* Pb2HfTiO6 (lead hafnium titanium oxide) (Pmm2), +0.75% [010] uniaxial strain: r²SCANh calculated E_gap 3.49 eV
* SnGe4Si7 (Cm), +0.75% [010] uniaxial strain: DFT (r2SCAN) (remark: doubtful) electron effective mass 0.29 m0
* AlRu intermetallic (R-3m): DFT (r2SCAN) DOS within ~0.2 eV of EF 0.647 states/eV per atom, average electron speed at the Fermi level 4.759 10⁵ m/s
* LiBiI4 (lithium bismuth iodide) (C2/m): HSE06@PBE calculated direct gap Eg,dir 2.845 eV
* cubic ZrO2 (Fm-3m), at 3 GPa: DFT (PBE) calculated direct gap Eg,dir 3.781 eV; vs measured: ZrO2 (monoclinic, P21/c) at ambient pressure: smallest direct gap 5.3 eV (electron energy loss spectroscopy)
* VSnS4 (vanadium tin sulfide) (P2/m): rVV10 (remark: not the ground state; doubtful: it includes the strain energy of another functional's geometry) formation energy -0.63 eV/atom
* AlN (Fm-3m), +0.8% biaxial strain in the (111) plane: PBE+D4 volume per atom 8.3 Å³ per atom; vs measured: unstrained AlN (P63mc): volume 10.43 Å³/atom (diffraction)
* CdHg4S5 (cadmium mercury sulfide) (I-4m2): PET-OMat-S (machine-learned potential) minimum optical phonon frequency ω_min at the Γ point (imaginary modes negative) 26.85 cm^-1
* In2NAs (R3m), biaxially strained by +0.5% in the (11-20) plane: DFT (PBE) volume per atom 22.4 Å³ per atom
* K2AgBi intermetallic (Cmcm), -0.75% [100] uniaxial strain: PET-OMAD-S (machine-learned potential) volume per atom 34.3 Å³ per atom; vs measured: unstrained K2AgBi (C2221): volume 35.01 Å³/atom (diffraction)
* h-ScN, uniaxial strain ∥ [0001]: -3%, transverse dimensions constant: PET-MAD-S 1.6 (machine-learned potential) strain energy per atom 15.50 meV/atom, uniaxial stress σ (positive in tension) -13.19 GPa
* rock-salt SnTe (Fm-3m), biaxially strained by +1.5% in the (0001) plane: DFT (PBE) volume per atom 33.3 Å³ per atom; vs measured: unstrained SnTe (Fm-3m): volume 31.11 Å³/atom (diffraction)